| Formula | Space group | Case | lab value | Theory | Remark | Result |
|---|---|---|---|---|---|---|
| CaF2-type cobalt disilicide | - | -3% uniaxial strain parallel to [111] | - | DFT-PBEsol | - | frequency of the lowest Γ-point optical mode (negative values denote imaginary frequencies) 344.5 cm^-1 |
| Cd7Pb | P4/mmm | - | - | DFT-PBE | - | frequency of the lowest Γ-point optical mode (negative values denote imaginary frequencies) 37.38 cm^-1 |
| MoReS$_9$W | #156 | - | - | DFT-PBE | - | frequency of the lowest Γ-point optical mode (negative values denote imaginary frequencies) -71.95 cm^-1 |
| ditungsten carbide | #60 | -1.6% uniaxial strain parallel to [001] | - | DFT-PBEsol | - | frequency of the lowest Γ-point optical mode (negative values denote imaginary frequencies) 107.3 cm^-1 |
| zirconium silicate | #216 | -1% isotropic strain within the (110) plane | - | DFT-PBEsol | doubtful | frequency of the lowest Γ-point optical mode (negative values denote imaginary frequencies) -32.81 cm^-1 |
| AlFeO$_3$ | #155 | at a pressure of 2 GPa | - | PET-OMat-S (machine-learned potential) | - | frequency of the lowest Γ-point optical mode (negative values denote imaginary frequencies) 197.1 cm^-1 |
| N$_2$TaW | #25 | - | - | MACE-MPA-0 (machine-learned potential) | - | frequency of the lowest Γ-point optical mode (negative values denote imaginary frequencies) 118.6 cm^-1 |
| Al$_3$GaN$_6$Sc$_2$ | #8 | - | - | MACE-MPA-0 (machine-learned potential) | - | frequency of the lowest Γ-point optical mode (negative values denote imaginary frequencies) 94.61 cm^-1 |
| B$_2$Te$_5$ | #87 | - | - | DFT-PBEsol | - | frequency of the lowest Γ-point optical mode (negative values denote imaginary frequencies) 85.18 cm^-1 |
| Ca$_2$O$_6$SnTi | #123 | - | - | PET-OMat-S (machine-learned potential) | - | frequency of the lowest Γ-point optical mode (negative values denote imaginary frequencies) -170.1 cm^-1 |
| Mg4TiN4 | P-43m | - | - | DFT-PBE | - | frequency of the lowest Γ-point optical mode (negative values denote imaginary frequencies) 191.2 cm^-1; one-third of the trace of the high-frequency dielectric tensor 6.349; zero-frequency electronic refractive index (directional average) 2.520; optical birefringence (extraordinary minus ordinary) 0.000 |
| niobium disulfide | - | nanosheet, in-plane ε$_{xx}$ = ε$_{yy}$ = +2% | - | DFT-PBEsol | - | frequency of the lowest Γ-point optical mode (negative values denote imaginary frequencies) 206.1 cm^-1 |
| 2H delafossite copper aluminum oxide | - | -3% uniaxial strain parallel to [0001] | - | CHGNet 0.3.0 (machine-learned potential) | - | frequency of the lowest Γ-point optical mode (negative values denote imaginary frequencies) 41.27 cm^-1 |
| LaO$_6$Ti$_2$Y | #164 | - | - | MACE-MPA-0 (machine-learned potential) | - | frequency of the lowest Γ-point optical mode (negative values denote imaginary frequencies) 60.50 cm^-1 |
| N$_4$Sc$_3$Ti | #221 | - | - | PET-MAD-S 1.6 (machine-learned potential) | - | frequency of the lowest Γ-point optical mode (negative values denote imaginary frequencies) 178.3 cm^-1 |
| Ba$_4$CdHgSn$_2$ | #166 | - | - | DFT-PBE | - | frequency of the lowest Γ-point optical mode (negative values denote imaginary frequencies) 31.31 cm^-1 |
| B2NSb | P-6m2 | - | - | rev-vdW-DF2 | - | frequency of the lowest Γ-point optical mode (negative values denote imaginary frequencies) -326.3 cm^-1 |
| BiSbSe$_3$ | #160 | +0.5% isotropic strain within the (0001) plane | - | PBE+D3(BJ) | - | frequency of the lowest Γ-point optical mode (negative values denote imaginary frequencies) 48.27 cm^-1 |
| GeBiSbTe4 | I-4m2 | - | - | SevenNet-0 (machine-learned potential) | - | frequency of the lowest Γ-point optical mode (negative values denote imaginary frequencies) -81.04 cm^-1 |
| BGaP$_2$ | #160 | - | - | SevenNet-0 (machine-learned potential) | - | frequency of the lowest Γ-point optical mode (negative values denote imaginary frequencies) 130.5 cm^-1 |
| Cd$_2$HgS$_2$Se | #156 | - | - | PET-OMAD-S (machine-learned potential) | - | frequency of the lowest Γ-point optical mode (negative values denote imaginary frequencies) 24.29 cm^-1 |
| ordered Ga$_{0.5}$Al$_{0.5}$N | #26 | -2% uniaxial strain parallel to [010] | Ga0.5Al0.5N (alloy, P63mc): electronic permittivity = 4.4 (film, in the basal plane, infrared ellipsometry) | DFT (r2SCAN) | - | frequency of the lowest Γ-point optical mode (negative values denote imaginary frequencies) 150.1 cm^-1; one-third of the trace of the high-frequency dielectric tensor 4.741; zero-frequency electronic refractive index (directional average) 2.177 |
| HgSSeZn | #156 | +1.6% isotropic strain within the (0001) plane | - | DFT-PBEsol | - | frequency of the lowest Γ-point optical mode (negative values denote imaginary frequencies) 18.92 cm^-1 |
| As$_2$Na$_2$S$_6$Sn | #147 | - | - | SevenNet-0 (machine-learned potential) | - | frequency of the lowest Γ-point optical mode (negative values denote imaginary frequencies) 56.13 cm^-1 |